Task: estimate the r2SCAN+rVV10 result for Eu9MgB20O41S2 (space group P63/m, no. 176).
Answer: formation enthalpy -2.9 eV atom⁻¹

Q: What does r2SCAN, corrected for spin-orbit coupling give for baddeleyite-type HfO2?
A: The formation enthalpy is -3.8 eV atom⁻¹.
Measurements on it find a formation enthalpy of -1117.6 kJ/mol (monoclinic, 298 K, combustion calorimetry).

Task: estimate the HSE06 hybrid DFT result for Be4B (space group P4/nmm, no. 129).
Answer: stiffness matrix element C33 325 GPa, stiffness matrix element C44 181 GPa and stiffness matrix element C66 121 GPa

Q: What does HSEsol give for ilmenite-type CoTiO3?
A: The formation enthalpy is -2.6 eV atom⁻¹.
In experiments on CoTiO3 (R-3), the formation enthalpy is -1208 kJ/mol, or -2.503 eV/atom (298 K, Kubaschewski's thermochemical tables).

Task: estimate the LAK result for TiS3 (space group P21/m, no. 11) (remark: without LO-TO splitting).
Answer: highest phonon wavenumber at q = 0 (without LO–TO splitting) 592 1/cm
Measurements on it find a highest zone-centre phonon of 559 cm⁻¹ (Ag diatomic S-S stretch, Raman).

Q: What does BEEF-vdW give for FeB-type MnB (space group Pnma, no. 62)?
A: The net magnetization is 1.0 Bohr magnetons per atom.
Measurements on it find a saturation moment per atom of 0.9153 μB (polycrystal, 96.2% dense, 5 K, SQUID magnetometry).

Q: What does rev-vdW-DF2 give for MoF5 (space group C2/m, no. 12)?
A: The formation enthalpy is -2.5 eV atom⁻¹.
Experiment gives it a formation enthalpy of -1387 kJ/mol (alkaline hydrolysis calorimetry).

Task: estimate the DFT (PBE) result for bixbyite-type Tl2O3.
Answer: average volume per atom 16 Å^3/atom
In the lab, it shows a volume of 14.65 Å³/atom (diffraction).

Task: estimate the B3LYP result for rutile CrO2 (space group P42/mnm).
Answer: theoretical band gap 0.0 eV

Task: estimate the r2SCAN meta-GGA result for C40 CrSi2 (space group P6222).
Answer: cohesive energy 4.52 eV atom⁻¹

Q: What does MS2 give for Co3S4 (space group Fd-3m)?
A: The a is 9.521 Å.
Experimentally, it has a = 9.399 Å (cubic).

Q: What does vdW-DF2 give for Rb3Ta2AsS11 (space group Cc)?
A: The average volume per atom is 29 Å^3/atom.
As measured, Rb3Ta2AsS11 (Cc) has a volume of 25.67 Å³/atom (100 K, diffraction).

Q: What does DFT (PBE) give for Ca2MgSi2O7 (space group P-421m)?
A: The theoretical min. direct gap is 4.95 eV.

Task: estimate the r2SCAN meta-GGA result for CsCdAuS2 (space group Cmme).
Answer: average volume per atom 29 Å^3/atom
Measurements on CsCdAuS2 (Cmme) find a volume of 27.93 Å³/atom (diffraction).

Task: estimate the G0W0@r2SCAN, plus r2SCAN's shift by spin-orbit coupling result for marcasite-type OsP2 (on the r2SCAN structure).
Answer: theoretical min. direct gap 1.36 eV

Task: estimate the rev-vdW-DF2 result for D03 Fe3Ga.
Answer: a 5.713 Å
Measurements on it find a = 5.812 Å.

Task: estimate the PET-OMATPES (a learned potential that was trained on r2SCAN), at its own relaxed structure and not DFT's result for InBr3 (space group C2/m, no. 12).
Answer: formation enthalpy -1.0 eV atom⁻¹
Experiment gives it a formation enthalpy of -428.8 kJ/mol (at 298 K).

Q: What does BEEF-vdW give for InSb2S4Cl (space group C2/m, no. 12)?
A: The theoretical band gap is 1.6 eV.
Measurements on it find a band gap of 1.8 eV (UV-vis diffuse reflectance).

Task: estimate the PBE+U result for cubic perovskite KMnF3 (space group Pm-3m).
Answer: formation enthalpy -3.1 eV atom⁻¹

Q: What does r2SCAN0 give for LaNiC2 (space group Amm2)?
A: The TD is 506 K.
In the lab, it shows a Debye temperature of 445 K (orthorhombic Amm2, calorimetric, low-temperature specific heat).

Task: estimate the PBE+D3 result for YbAs (space group Fm-3m).
Answer: formation enthalpy -1.2 eV atom⁻¹
As measured, it has a formation enthalpy of -61.8 kcal/mol (NaCl structure).

Q: What does r2SCAN+rVV10 give for CsPbI2Br (space group Pnma, no. 62)?
A: The formation enthalpy is -1.3 eV atom⁻¹.

Q: What does r2SCAN meta-GGA give for cubic Laves phase LuAl2 (space group Fd-3m, no. 227)?
A: The average volume per atom is 19 Å^3/atom.

Q: What does HSE06 hybrid DFT give for L12 Pd3Sn (space group Pm-3m, no. 221)?
A: The average volume per atom is 16 Å^3/atom.
When it is measured, the volume is 15.61 Å³/atom (diffraction).